DFT results

According to r²SCAN+rVV10, zinc-blende GaP [F-43m] has a V/N of 20.1 Å3/atom. Measurements on it find a volume of 20.24 Å³/atom (diffraction). At the PBEsol level, PtInAl [R-3m] shows a magnetic moment per atom of 0.00 μ_B/atom.